Simulation summary

| compound | symmetry | experimental value | functional | volume [Å³ per atom] |
|---|---|---|---|---|
| BiI3-type iron trichloride | - | volume 23.12 Å³/atom (diffraction) | r2SCAN+U | 25 |
| spinel cadmium aluminum sulfide | - | CdAl2S4 (I-4): volume 22.82 Å³/atom (diffraction) | r2SCANh | 19 |
| Zr3Pd3BeSb2 | P3m1, No. 156 | - | r2SCAN meta-GGA | 20 |
| Li4Rh7As6 | Im-3m, No. 229 | - | DFT (PBE) | 15 |
| Ba3Sb | I4/mmm, No. 139 | - | r2SCAN meta-GGA | 50 |
| HoAu7 | Fm-3m, No. 225 | - | vdW-DF3-opt2 | 18 |
| chalcopyrite zinc silicon diphosphide | I-42d, No. 122 | - | r2SCAN+rVV10 | 19 |
| CaBeSiO4 | Cc, No. 9 | - | r2SCAN meta-GGA | 11 |
| Mn4Ni3CuSb4 | P-43m, No. 215 | - | r2SCAN meta-GGA | 17 |
| SmBi2O4I | P4/mmm, No. 123 | volume 18.60 Å³/atom (diffraction) | DFT (PBE) | 19 |
| Mn3W2Br12 | P3 | - | r2SCAN+U+rVV10 | 28 |
| CdMnTe2 | I-42d, No. 122 | - | r2SCAN+rVV10 | 33 |
| SrLaCoFeO6 | R3, No. 146 | - | r2SCAN meta-GGA | 11 |
| SiO2 | P21/c | SiO2 (P3221): volume 12.56 Å³/atom (diffraction) | r2SCAN+rVV10 | 14 |
| BaU2Te6 | Immm, No. 71 | - | DFT (PBE) | 34 |
| CuTiCl2F4 | I-4m2, No. 119 | - | r2SCAN+U | 18 |
| FeMo(SO4)3 | R-3, No. 148 | - | r2SCAN meta-GGA | 13 |
| silver tetrachloropalladate(II) (Ag2PdCl4) | Cmce, No. 64 | volume 23.43 Å³/atom (diffraction) | r2SCAN+rVV10 | 23 |
| CaTi2O5 | C2/m, No. 12 | - | r2SCAN meta-GGA | 11 |
| SrCa2Cl6 | C2/c, No. 15 | - | r2SCAN meta-GGA | 26 |
| A-site-ordered spinel CuInCr4S8 | - | - | r2SCAN meta-GGA | 18 |
| LiCuAl2S4 | Pc, No. 7 | - | DFT (PBE) | 19 |
| Hf3Ni4Si4 | Immm | - | DFT (PBE) | 14 |
| FeReF6 | P-1, No. 2 | - | r2SCAN+U | 13 |